First-principles data

* Cs2SiH6 (space group Fm-3m), +2% uniaxial strain along [001]: DFT (PBEsol) volume 16.1 Å³/atom
* cubic GaHgIr2 (space group Pm-3m, no. 221): DFT (PBEsol) volume 15.3 Å³/atom
* tetragonal TaS2 (space group P4_2/mnm, no. 136): rVV10 volume 20.7 Å³/atom; vs measured: TaS2 (Fmm2): volume 35.06 Å³/atom (diffraction)
* trigonal Sc2YLa3O9 (space group P3m1, no. 156): r2SCAN meta-GGA volume 14.2 Å³/atom
* Zr2NbSi2 (space group P4/mbm): SG4 volume 17.3 Å³/atom
* CH4N2Te (space group P21212), at 0.5 GPa: r²SCAN+rVV10 volume 13.1 Å³/atom
* orthorhombic Ta2NaRbO6 (space group Amm2, no. 38): DFT (PBEsol) volume 12.7 Å³/atom
* Ba2In2O5 (space group Ima2): DFT (PBEsol) volume 16.8 Å³/atom; vs measured: volume 16.97 Å³/atom (diffraction)
* orthorhombic Al4GaSbAs4 (space group Imm2, no. 44): PET-OMAD-S (machine-learned potential) volume 23.9 Å³/atom
* C10H6As4O4 (space group Fmmm), +2.4% biaxial strain in the (001) plane: r²SCAN+D3(BJ) volume 15.2 Å³/atom
* monoclinic Ag2GeSiTe4 (space group C2, no. 5): MACE-MPA-0 (machine-learned potential) volume 33.4 Å³/atom
* CdScPdNi (space group P42/mmc): r2SCAN meta-GGA volume 16.3 Å³/atom